{"formula": "GeH2TeO6", "sg": "P1", "xc": "r²SCAN+D4", "shear modulus μ [GPa]": 32, "Young's modulus E [GPa]": 82}
{"formula": "Fe6Ga2BC", "sg": "R-3m", "case": "elements: metals", "xc": "r²SCAN", "formation energy E_f of the most favorable swap defect between two different elements [eV]": 2.22}
{"formula": "Li12PtMo5O24", "sg": "P1", "xc": "HSE", "formation energy [eV/atom]": -1.95}
{"formula": "Hf3TeSe5", "sg": "P31m", "xc": "r²SCAN+rVV10", "ρ [g/cc]": 7.38, "decomposition energy (negative if stable) [meV/atom]": 7, "E_coh [eV/atom]": 5.45}
{"formula": "orthorhombic AlSiCN", "sg": "Pmn2_1", "case": "carriers: holes", "xc": "HSE", "remark": "or more", "largest principal hole effective mass (HSE06) [mₑ]": 50}
{"formula": "cubic MnNi2Zn", "sg": "Fm-3m", "xc": "r²SCAN", "cell volume per atom [Å3/atom]": 11.9}
{"formula": "CsLuHf2O6", "sg": "P-31m", "xc": "a learned potential", "energy difference E(lowest other structure found) − E(crystal) with both relaxed by an ML potential instead of DFT [meV/atom]": -16}
{"formula": "monoclinic CuAu8In7Se16", "sg": "P2", "xc": "r²SCAN", "cell volume per atom [Å3/atom]": 28.2}
{"formula": "cubic RhZnSb", "sg": "F-43m", "xc": "r²SCAN+rVV10", "cell volume per atom [Å3/atom]": 18.5}
{"formula": "rhombohedral LuTa4Re3Os2", "sg": "R-3m", "case": "(10-11) facet", "xc": "r²SCAN", "surface energy σ [J m-2]": 3.27}
{"formula": "Tb2Al2Si3", "sg": "R-3m", "xc": "r²SCAN", "shear modulus μ [GPa]": 44, "Young's modulus E [GPa]": 112}
{"formula": "rhombohedral VCo3Cu", "sg": "R-3m", "case": "(0001) facet", "xc": "r²SCAN", "surface energy σ [J m-2]": 1.66}
{"formula": "trigonal CaMgSnTe3", "sg": "P3m1", "xc": "HSE", "calculated energy gap [eV]": 1.18}
{"formula": "hexagonal NbRh3", "sg": "P6_3/mmc", "xc": "r²SCAN", "net spin moment [Bohr magnetons per atom]": 0.00}
{"formula": "Na3LaMo4O12", "sg": "Im-3", "case": "(100) surface", "xc": "r²SCAN", "surface energy σ [J m-2]": 1.20}
{"formula": "trirutile magnesium antimonate", "xc": "HSE", "formation energy [eV/atom]": -1.78, "lab value": "formation enthalpy = -1743 kJ/mol (bystromite (tetragonal), powder, 298.15 K, high-temperature oxide melt solution calorimetry)"}
{"formula": "Y3Bi(CN2)6", "sg": "R3", "xc": "r²SCAN", "cell volume per atom [Å3/atom]": 16.6}
{"formula": "Na2TcN", "sg": "Immm", "xc": "r²SCAN", "cell volume per atom [Å3/atom]": 18.4}
{"formula": "rhombohedral LiBiO3 (lithium bismuthate)", "sg": "R-3", "case": "(0001) facet", "xc": "r²SCAN+rVV10", "ionization potential (semilocal DFT) [eV]": 7.40, "electron affinity at the semilocal level [eV]": 5.67}
{"formula": "ZrFeSi2", "sg": "Pbam", "xc": "r²SCAN", "bulk elastic modulus [GPa]": 142}
{"formula": "tetragonal LuHf2Pt3Sn2Bi", "sg": "I-4m2", "xc": "r²SCAN", "net spin moment [Bohr magnetons per atom]": 0.00}
{"formula": "orthorhombic Os2Ga5Si", "sg": "Pnnm", "case": "(111) facet, slab: large", "xc": "learned potential, on a structure that it relaxed and DFT didn't", "machine-learning force field (MLFF) adsorption energy ΔE_ads of H at a geometry relaxed only with the MLFF [eV]": -0.77, "machine-learning force field (MLFF) adsorption energy ΔE_ads of S at a geometry relaxed only with the MLFF [eV]": -1.46, "E_ads(H) − E_ads(S) from an MLIP (MLIP-relaxed structure, no DFT relaxation) [eV]": 0.69}
{"formula": "cubic Th4Os3", "sg": "I-43d", "xc": "r²SCAN", "bulk elastic modulus [GPa]": 108}
{"formula": "orthorhombic Na2MoO4 (disodium molybdate)", "sg": "Pnma", "xc": "r²SCAN", "shear modulus μ [GPa]": 18, "Young's modulus E [GPa]": 46}